Formula	Symmetry	Method	Result	observed
alpha-K2Hg3Sn2S8	-	BLYP	lattice parameter along the a axis 20.518 Å; b-axis length 10.160 Å; lattice parameter c 9.517 Å	a = 19.563, b = 9.853, c = 8.467 Å (293 K, diffraction, on the paper's own axes)
Rb2In2(Te4O10)(TeO3)2	P-1	PBEsol	lattice parameter along the a axis 5.780 Å; b-axis length 7.569 Å; lattice parameter c 11.080 Å; interaxial angle alpha 78.92 degrees; β angle 89.71 degrees; γ 71.61 degrees	-
Ba6BiB3S12	P2_1/c	HSEsol	lattice parameter along the a axis 12.807 Å; b-axis length 20.935 Å; lattice parameter c 8.325 Å; β angle 101.64 degrees	-
alpha-alane (AlH3)	-	r²SCAN+D4	lattice parameter along the a axis 4.396 Å; lattice parameter c 11.736 Å	a = 4.449, c = 11.804 Å (α)
γ′-Fe4N	Pm-3m	rev-vdW-DF2	lattice parameter along the a axis 3.762 Å	a = 3.795 Å
double perovskite Ca2AlNbO6	-	RPBE	lattice parameter along the a axis 5.448 Å; b-axis length 5.520 Å; lattice parameter c 9.456 Å; β angle 125.08 degrees	a = 5.378, b = 5.416 Å (diffraction, on the paper's own axes)
PbVO2(SeO3)F	Pbca	BLYP	lattice parameter along the a axis 8.430 Å; b-axis length 13.509 Å; lattice parameter c 10.182 Å	a = 8.147, b = 13.026, c = 9.812 Å (293 K, diffraction, on the paper's own axes)
Cu3SbSe4	I-42m	HSE06	lattice parameter along the a axis 5.689 Å; lattice parameter c 11.341 Å	a = 5.661, c = 11.28 Å (diffraction)